Compound & Symmetry & Case & Method & Remark & Result & experiment \\
\hline
WTaTiN$_{3}$ & Pm & under 3 GPa & rev-vdW-DF2 & - & volume 10 Å3/atom & - \\
Sb$_{2}$STe$_{2}$ & R3m & under 6 GPa & PBE+D3 & doubtful: the gap is so narrow that the bands may be crossed or inverted & calculated E$_{g}$ 0.1 eV & - \\
BaZnOS (barium zinc oxysulfide) & Cmcm & +2.4% (100) biaxial strain & PBEsol & - & volume 20 Å3/atom & unstrained BaZnOS (Cmcm): volume 19.47 Å³/atom (240 K, diffraction) \\
WTiO$_{4}$ & Cmmm & same cell size and shape as NbWO$_{4}$ & r2SCAN & doubtful & electronic DOS in a window of about ±0.2 eV centered on the Fermi energy 0.613 states/eV per atom & - \\
Ge$_{4}$SnC$_{3}$ & P3m1 & - & PBEsol & doubtful: it includes the strain energy of another functional's geometry & ΔE$_{f}$ 0.7 eV/atom & - \\
GaCaSiH & P3m1 & - & PET-OMAD-S (machine-learned potential) & - & volume 16 Å3/atom & volume 17.26 Å³/atom (diffraction) \\
wurtzite beryllium monosulfide & - & under 20 GPa & PBEsol & - & volume 12 Å3/atom & - \\
Cr2MnAs3 & P-3m1 & - & SevenNet-0 (machine-learned potential) & - & frequency of the lowest Γ-point optical mode (negative values denote imaginary frequencies) 52.71 cm^-1 & - \\